DFT results

Crystal & Space group & Case & Theory & Remark & Result & experiment \\
\hline
α-PtO2 & P-3m1 & point defect N_O & r²SCAN+rVV10, against HSE06's band edges & - & defect's deepest level, from the nearer band edge 1.17 eV; defect's donor level, below the conduction-band bottom 2.37 eV; defect's acceptor level, above the valence-band top 1.80 eV; defect's classical barrier to capture 1.87 eV; peak energy of the acceptor's emission 1.50 eV & - \\
arsenopyrite-type IrN2 & - & point defect Li_i & the study of a defect (r²SCAN, against HSE06's band edges) & - & defect's formation energy in mid-gap, under the growth that favours it 2.21 eV; interstitial's formation energy in mid-gap, from its element 1.31 eV & - \\
Cd3TeS2 & Cc & (33-1) face & r²SCAN+rVV10 & - & surface energy 0.5 J/m² & - \\
GaTi8N4 & I4/m & (100) surface & DFT (r2SCAN) & - & surface energy 2.1 J/m² & - \\
Ga2MgGeN4 & Pmn21 & - & DFT (r2SCAN) & - & mean surface energy of the equilibrium shape 1.99 J/m²; share of the equilibrium shape on its main form of face 36 %; flatness of the equilibrium shape 1.06 & - \\
Ti2Mn3Li3O10 & C2/m & - & r²SCAN+U & - & volume 10 Å³ per atom & - \\
PbAl2O4 & Ama2 & (010) surface & DFT (r2SCAN) & - & surface energy 1.1 J/m² & - \\
Zr2La2O7 & Cmc21 & - & hybrid DFT (HSE06) & - & formation energy -3.6 eV per atom & Zr2La2O7 (Fd-3m): formation enthalpy = -4102 kJ/mol (powder, 298 K, high-temperature oxide melt drop solution calorimetry) \\
Sn3Mg6Ba2 & P-62m & - & DFT (r2SCAN) & - & magnetic moment 0.0 μB per atom & - \\
GaZnAsS & Pca21 & (120) face, against: water & band alignment (HSE06, as a correction to r²SCAN+rVV10) & - & margin for making hydrogen at pH 7 by HSE06 0.67 eV; margin for making oxygen at pH 7 by HSE06 0.59 eV; limiting margin for splitting neutral water by HSE06 0.59 eV & - \\
ZrHf4C4 & I4/m & - & DFT (r2SCAN) & - & density 11.21 g/cm³; energy above competing phases 28 meV/atom; cohesive energy 7.87 eV/atom; states at Fermi level 0.21 per eV per atom & - \\
AuHf2N & P63/mmc & point defect F_i & DFT (r2SCAN) & - & binding energy of one added F atom 2.41 eV; volume that one added F atom takes up 13.1 Å³; change of the cell's net moment with one F atom added 0.00 μB & - \\
Sn5S6 & C2/m & (110) face & RPBE & relaxed again to an a axis 12% longer than its try's & adsorption energy of H by RPBE 0.39 eV; adsorption energy of OH by RPBE 0.94 eV; adsorption energy of H less that of OH by RPBE -0.55 eV & - \\
cubic V2ZrO7 & Pa-3 & - & r²SCAN+U & - & formation energy -2.8 eV per atom & - \\
Ti4MoN4 & I4/m & - & DFT (r2SCAN) & - & bulk modulus 274 GPa & - \\
Ca2MgTeO6 & C2/m & - & hybrid DFT (HSE06) & - & calculated band gap 5.0 eV & - \\